First-principles data

We ran LDA on stillwellite-type PbBPO5 and found that its computed band gap is 4.25 eV.
We ran HSE06 on CuCo2Al3 in No. 139 (+4.5% shear strain between [100] and [001]) and found that its computed band gap is 0.00 eV.
We ran r2SCAN+D3(BJ) on TaW3S5Te3 in No. 6 and found that its computed band gap is 0.00 eV.
When AuSnBi in No. 107 is calculated with rev-vdW-DF2, the computed band gap is 0.00 eV.
We ran LDA on In6PAs5 in No. 21 and found that its computed band gap is 0.00 eV.
When MnPd5 in No. 38 (+0.75% uniaxial strain along [100]) is calculated with HSE06, the computed band gap is 0.00 eV.
When TaNbSe8 in No. 89 is calculated with HSE06, the computed band gap is 0.00 eV.
We ran HSE06 on ScHOSe in No. 11 (on the lattice of LuHOSe) and found that its computed band gap is 2.47 eV.
When K3TeO3F3 in No. 146 (+3% biaxial strain in the (0001) plane) is calculated with HSE06, the computed band gap is 4.63 eV.
We ran SOGGA11 on MnRu2Zn in No. 166 and found that its computed band gap is 0.00 eV.
We ran HSE06 on Hf6CuAuAl4 in No. 139 and found that its computed band gap is 0.00 eV.
When A15 V3Au in Pm-3n (-1% uniaxial strain along [001]) is calculated with HSE06, the computed band gap is 0.00 eV. In experiments on unstrained V3Au (A15, Pm-3n), the band gap is 0 eV (a metal, no gap).
When Na2SrSe2 in No. 164 (+2% biaxial strain in the (11-20) plane) is calculated with PBEsol+D3(BJ), the computed band gap is 2.32 eV.
We ran mBEEF on Ge3SSe3Te2 in No. 156 (-1.2% biaxial strain in the (0001) plane) and found that its computed band gap is 0.00 eV.
When Zr4V4SiGe3 in No. 6 is calculated with HSE06, the computed band gap is 0.00 eV.
We ran LDA on UAl2 in Fd-3m and found that its computed band gap is 0.00 eV. In experiments on it, the band gap is 0 eV (a metal, no gap).
We ran HSE06+D3 on GaSCl in No. 160 and found that its computed band gap is 3.93 eV.
When alpha-quartz GeO2 (-3% uniaxial strain along [0001]) is calculated with DD-r2SCANH, the computed band gap is 7.44 eV. In experiments on unstrained GeO2 (hexagonal, quartz type, P3121), the band gap is 6.6 eV.
When ZrSc2Pt3Cd3 in Amm2 is calculated with HSE06, the computed band gap is 0.00 eV.
When LiMnSbO in Pmma (on the lattice of LiMnAsO) is calculated with PBEsol+DMFT, the computed band gap is 0.00 eV.
We ran MGGAC on GeP in No. 166 and found that its computed band gap is 0.36 eV. When GeP (C2/m) is measured, the band gap is 0.9 eV.
We ran r2SCANh on In6Al3GaP10 in Pm (-4.5% biaxial strain in the (100) plane, other dimensions held) and found that its computed band gap is 1.71 eV.
When Ba2Cd4InSi3 in P-4m2 (on the lattice of Ba2Ag4InSi3) is calculated with HISS, the computed band gap is 0.00 eV.
When rutile SnO2 in P42/mnm (+2.25% shear strain between [110] and [001]) is calculated with HLE17, the computed band gap is 1.48 eV. As measured, unstrained SnO2 (rutile, P42/mnm) has a band gap of 3.8 eV (powder, UV-vis-NIR diffuse reflectance).